With PBEsol, we obtain for ordered Zn₀.₇₅Hg₀.₂₅Se (space group Pm) (-1.5% biaxial strain in the (010) plane, other dimensions held) a reciprocal of the direction-averaged inverse hole effective mass of 0.160 m_e, a strain energy of 5.260 meV atom⁻¹ and an average in-plane normal stress (+ tensile, − compressive) of -2.273 GPa. With PBE, we obtain for potassium niobium oxide (space group Pm3̄m) (remark: doubtful) an average electron effective mass of 0.39 m_e. With LDA, we obtain for PdFePt₂Ni₄ (space group Pmmm) a DOS within ~0.2 eV of EF of 1.268 states/eV per atom, an electron spin polarization in an energy window around EF of -32.58 % and a largest on-site spin moment of 2.709 μB. With PBE, we obtain for a sheet of Hf3TiSe8 (+1% uniaxial strain in its plane, at right angles to a shortest lattice vector) (remark: doubtful: the gap is so narrow that the bands may be inverted) an average electron effective mass of 0.44 m_e. With PBEsol, we obtain for Sr₃VO₄ (space group Pm3̄m) an average electron effective mass of 1.48 m_e. Calculations on Co₂Ni₂Cu (space group R3̄m) (-1.5% biaxial strain in the (0001) plane) with PBEsol yield an εzz (z normal to the (0001) plane) of 0.861 %. With PBE, we obtain for AgLiCl₂ (space group R3̄m) a theoretical energy gap of 2.49 eV. With PBE+D3(BJ), we obtain for WMoS₃Te (space group P3m1) an average electron effective mass of 0.57 m_e. With PBE, we obtain for GaAlNAs (space group Pmc2₁) a DOS within ~0.4 eV of EF of 0.070 states/eV per atom. With HSE06, we obtain for GaAlNP (space group P3m1) a theoretical energy gap of 0.00 eV. With PW91, we obtain for an atomically thin sheet of NbMoS₄ (+1.5% uniaxial strain in its plane, at right angles to a shortest lattice vector, other dimensions held) a WF of 6.06 eV. With PET-OMat-S (machine-learned potential), we obtain for RuCoPdSi₆ (space group I4mm) a bulk modulus K of 144 GPa. With PET-OMat-S (machine-learned potential), we obtain for TiNiCuAl (space group P4mm) a ΔHf of -0.36 eV/atom. With PBEsol, we obtain for TaNbO5 (space group Pm) (+1.2% biaxial strain in the (001) plane) a strain energy of 5.647 meV atom⁻¹ and an average in-plane normal stress (+ tensile, − compressive) of 5.454 GPa. Calculations on FeBi₂SnO₆ (space group R3) with PBE yield a DOS within ~0.2 eV of EF of 0.280 states/eV per atom, an electron spin polarization in an energy window around EF of -100 % and a largest on-site spin moment of 3.566 μB. Calculations on tin tetrafluoride (space group I4/mmm) (-1.6% biaxial strain in the (001) plane) with LDA yield an average volume per atom of 11.8 Å³/atom. In the lab, unstrained SnF4 (I4/mmm) shows a volume of 13.01 Å³/atom (diffraction). Calculations on Co₅Pd₃Ga₂Ge₂ (space group Pmm2) (at 4.5 GPa) with PBE yield a theoretical energy gap of 0.00 eV. With WC, we obtain for SrPtSb (space group P6̄m2) a DOS within ~0.2 eV of EF of 0.479 states/eV per atom and an average band velocity magnitude at EF of 6.218 10⁵ m/s. Calculations on BaTiO2S (space group P4/mmm) with MACE-MPA-0+D3(BJ) (machine-learned potential) yield a Voigt–Reuss–Hill shear modulus of 67.46 GPa, a Hill Young's modulus EH of 170.8 GPa, a stiffness matrix element C11 of 208.4 GPa, a stiffness matrix element C12 of 138.7 GPa, a stiffness matrix element C13 of 49.83 GPa and a stiffness matrix element C33 of 212.8 GPa. With PBE, we obtain for Ga₃Al₂PAs₄ (space group R3m) (+1% uniaxial strain along [0001]) a strain energy of 0.861 meV atom⁻¹ and a stress along the uniaxial loading direction (positive for tension) of 1.256 GPa. Calculations on an atomically thin sheet of WTeSe with HSE06 yield a theoretical smallest valence-to-conduction band gap at the same k-point of 1.946 eV. With LDA, we obtain for InBP₂ (space group R3m) an average volume per atom of 17.4 Å³/atom. With PBEsol, we obtain for CoCu (space group Pmm2) (+0.75% biaxial strain in the (001) plane) a cell length a of 2.491 Å, a b of 3.578 Å, a cell length c of 7.428 Å, a volumetric mass density of 9.214 g/cc, a nearest-neighbor distance averaged over all atoms of 2.440 Å and a shortest center-to-vertex distance in the Cu coordination polyhedron of 2.418 Å. Calculations on rutile (titania) (-1.5% uniaxial strain along [001]) with revPBE (remark: doubtful: it includes the strain energy of another functional's geometry) yield a strain energy of 8.235 meV atom⁻¹.